Crystal; Space group; Case; experimental value; Theory; Remark; Result
MoNbS2Se2; P-6m2; -; -; PBE+D3(BJ); -; "unit-cell parameter a 3.290 Å; length of lattice vector c 12.21 Å"
SnSi3; R3m; Sb substituting for Sn, 1 in 7; -; LDA; -; substitution energy E_sub 0.40 eV
tetragonal LaRu2Al2B (lanthanum ruthenium aluminum boride); P4/mmm, no. 123; -; -; LDA; -; DOS within ~0.4 eV of E_F 0.411 states/eV per atom
tetragonal CuCr2Se4 (copper chromium selenide); I41/amd, no. 141; Ag substitutional on Cu (Ag_Cu), substituted fraction x = 1/4; -; PBEsol; -; "unit-cell parameter a 7.269 Å; length of lattice vector c 10.30 Å; average distance from the impurity site to the 4 nearest atoms 2.488 Å; volume change per atom 2.136 %"
rhombohedral Al2CTe; R3m, no. 160; (11-20) slab, 3.6 Å thin film; -; PBEsol; -; surface formation energy 0.56 J m-2
orthorhombic Hf2Ti2NbC2N3; Imm2, no. 44; -; -; r2SCAN; -; atomic volume 10.9 Å3/atom
trigonal tin carbide; P3m1, no. 156; Ga substitutional on Sn (Ga_Sn) (site 1 of 5), substituted fraction x = 1/15; -; HSEsol; doubtful; "cell spin magnetic moment 0.000 μ_B; maximum atom-resolved spin moment 0.000 μ_B"
PbCl2-type thorium disulfide; -; -; volume = 22.25 Å³/atom (diffraction); PBEsol; -; atomic volume 21.7 Å3/atom
KMnP; P4/nmm; (100) surface, 9.5 Å film; -; PBE; not the ground state; "average nearest-neighbor distance 2.587 Å; separation of the film's two opposite outermost atomic planes 8.227 Å; min. internuclear distance 2.203 Å"
magnesium sulfide; -; thin (001)-oriented layer, ≈10 Å thick, Mg → Zn substitution at the outermost Mg sites; -; HSE06@PBE; -; calculated VBM–CBM gap 1.20 eV
monoclinic zirconia; P21/c, no. 14; (100) slab, 10.1 Å thin film; -; PBEsol; -; "average nearest-neighbor distance 2.038 Å; separation of the film's two opposite outermost atomic planes 9.287 Å; min. internuclear distance 1.951 Å"
cubic TaWMo2 intermetallic; Fm-3m, no. 225; (110) slab, 9.1 Å thin film; -; PBE; -; surface formation energy 2.90 J m-2
orthorhombic GaAl2As3 (gallium aluminum arsenide); Imm2, no. 44; (010) slab, 6.1 Å thin film; -; r2SCAN; -; "average nearest-neighbor distance 2.440 Å; separation of the film's two opposite outermost atomic planes 4.470 Å; min. internuclear distance 2.422 Å"
trigonal ordered PbGe2.5Si2.5; P3m1, no. 156; -; -; PBE; -; DOS within ~0.4 eV of E_F 0.100 states/eV per atom
BiSbSeTe2; C2/m; sheet, 1 layer; -; PBE+D3(BJ); -; valence band maximum below the vacuum level 5.11 eV
monoclinic MgHfSi2O7; C2, no. 5; Al substitutional on Si (Al_Si), substituted fraction x = 1/6; -; PBE; -; "calculated largest E_g near the Fermi energy 4.473 eV; calculated highest occupied to lowest unoccupied eigenvalue gap 0.347 eV"